Computed values

Compound	Space group	Case	Theory	Remark	Result	experiment
orthorhombic TaMo3S6Se2	Imm2	+2% uniaxial deformation along [100]	PBE+D3(BJ)	-	longest distance from S to its first shell of neighbours 2.450 Å; mean transverse strain -0.359 %	-
orthorhombic Nb3VCN3	Pmm2	-	PBE+SOC	-	density of states within about 0.2 eV of the Fermi level 0.552 states/eV per atom	-
Bi2SbAsSe3Te3	-	two-dimensional crystal	r2SCAN+SOC	doubtful	hole mass (harmonic mean over directions) 0.564 m_e	-
cubic ZnAl2S4	Fd-3m	-	r2SCAN meta-GGA	-	volume 17.9 Å³ per atom	volume 17.88 Å³/atom (diffraction)
Sr3Fe2O5Br2	I4/mmm	+2.25% uniaxial strain along [001]	PBE+D3(BJ)	-	density of states within about 0.4 eV of the Fermi level 0.337 states/eV per atom; spin polarisation near the Fermi level -26.49 %; largest spin moment on one atom 3.272 μB; energy relative to the unstrained cell 0.579 meV/atom; uniaxial stress, positive in tension 0.638 GPa	unstrained Sr3Fe2O5Br2 (I4/mmm): ordered moment 4.08 μB (for Fe, 4 K, neutron powder diffraction)
tetragonal Na2TiMoO6	P4/mmm	-	GGA-PBEsol	-	formation energy -2.35 eV per atom	-
GeSiO4	C2	+2.4% biaxial strain in the (001) plane, other dimensions held	GLLB-SC	-	computed smallest direct gap 7.627 eV	-
monoclinic HgZn7Se4S4	Pm	-1% equibiaxial strain in (001)	GGA-PBEsol	-	hole mass (harmonic mean over directions) 0.331 m_e	-
K2HgF2Cl2	I4/mmm	-	rVV10	-	electron effective mass 0.62 electron masses	-
lonsdaleite Ge	-	-	Tersoff (force field)	-	elastic constant C44 53.62 GPa; Poisson's ratio (Hill average) 0.195; Vickers hardness (empirical estimate) 8.770 GPa; longitudinal speed of sound in a polycrystal 5.362 km/s; transverse speed of sound in a polycrystal 3.301 km/s; elastic Debye temperature 383.4 K	Ge (Fd-3m): Poisson's ratio 0.28, Knoop hardness 7.65 GPa, longitudinal speed of sound 5400 m/s, transverse speed of sound 3.26 km/s, Debye temperature 360 K (approximate value)
trigonal Hf3ZrS3Se5	P3m1	+3.6% biaxial strain in (0001), no Poisson relaxation	GGA-PBE	-	computed smallest direct gap 1.176 eV	-
AlB5N3P3	P3m1	-	DFT-LDA	-	formation energy -0.48 eV per atom	-
C15 ThRu2	-	-1% equibiaxial strain in (001)	GGA-PBEsol	-	volume 18.0 Å³ per atom	unstrained ThRu2 (Fd-3m): volume 18.67 Å³/atom (diffraction)
monoclinic InScO3	C2/m	in the InGaO3 lattice	DFT-LDA	-	electron effective mass 0.45 electron masses	-
trigonal MgSnN2	P3m1	-	GGA-PBEsol	-	shear modulus (Hill average) 56.69 GPa; Young's modulus (Hill average) 147.2 GPa; elastic constant C11 214.6 GPa; elastic constant C12 94.67 GPa; elastic constant C13 70.87 GPa; elastic constant C33 198.0 GPa	-
GeBiSbS4	-	sheet	PW91	-	ionization energy 5.97 eV	-
tetragonal Al2SbBi	P4mm	-	DFT-LDA	-	bulk modulus 32 GPa	-
orthorhombic SrPbO2	Pma2	-	revPBE+D3(BJ)	-	electron effective mass 0.22 electron masses	-
orthorhombic W2CoPt	Pmm2	-	WC	-	density of states within about 0.2 eV of the Fermi level 0.579 states/eV per atom; mean Fermi velocity 4.392 10⁵ m/s	-
trigonal ordered HfS0.4Se1.6	P-3m1	P-3m1 ordering, 10% unlike pairs	PBE+D3(BJ)	-	energy relative to the P3m1 order -0.173 meV/atom	-
rock-salt SiC	-	-	r2SCAN meta-GGA	-	density of states within about 0.2 eV of the Fermi level 0.134 states/eV per atom	-
C11b Hf2Cu	-	in the Hf2Pd lattice	GGA-PBEsol	-	density of states within about 0.2 eV of the Fermi level 0.587 states/eV per atom; mean Fermi velocity 3.644 10⁵ m/s	-
tetragonal ordered Mg0.75Zn0.25O	P4/mmm	-	DFT-LDA	-	shear modulus (Hill average) 123.1 GPa; Young's modulus (Hill average) 297.7 GPa; elastic constant C11 339.6 GPa; elastic constant C12 69.67 GPa; elastic constant C13 100.1 GPa	-
rhombohedral CsGeCl3	R3m	on the lattice of CsGeBr3	GGA-PBEsol	-	shear modulus (Hill average) 4.84 GPa; Young's modulus (Hill average) 10.91 GPa; elastic constant C11 10.92 GPa; elastic constant C12 0.90 GPa; elastic constant C13 2.75 GPa	-
Pb3SiS	P3m1	at 2 GPa	GGA-PBEsol	doubtful	mean distance from the Pb site to its first shell of neighbours 3.265 Å	-
SnSi	F-43m	-4.5% biaxial strain in the (111) plane	GFN1-xTB (tight binding)	-	energy relative to the unstrained cell 37.47 meV/atom; mean in-plane stress, positive in tension -4.911 GPa	-
monoclinic Pd7Cu3	C2	-	PET-OMat-S (machine-learned potential)	-	shear modulus (Hill average) 44.49 GPa; Young's modulus (Hill average) 121.8 GPa	-
orthorhombic CoFe	Cmmm	-	rSCAN	-	density of states within about 0.2 eV of the Fermi level 0.517 states/eV per atom; mean Fermi velocity 5.393 10⁵ m/s; spin polarisation near the Fermi level -49.12 %; largest spin moment on one atom 2.801 μB; energy relative to the Pmm2 structure -0.95 meV/atom	Fe0.5Co0.5 (B2, Pm-3m): ordered moment 3 μB (for Fe, ordered alloy, approximate value, polarised neutron diffraction)
trigonal ordered ZnSe0.5Te0.5	P3m1	-	SCAN	-	volume 25.2 Å³ per atom	-
Lu2SSe2	P-6m2	-	MACE-MPA-0 (machine-learned potential)	-	elastic constant C44 11.36 GPa; Poisson's ratio (Hill average) 0.347; longitudinal speed of sound in a polycrystal 3.738 km/s; transverse speed of sound in a polycrystal 1.808 km/s; elastic Debye temperature 198.1 K	-
rhombohedral In3AlP2As2	R3m	[1-100] axis strained by +1.5%, remaining dimensions unchanged	GGA-PBE	-	energy relative to the unstrained cell 1.907 meV/atom; uniaxial stress, positive in tension 1.542 GPa	-
GeSi2O6	C2	-	GGA-PBE	-	shortest distance from O to its first shell of neighbours 1.638 Å	-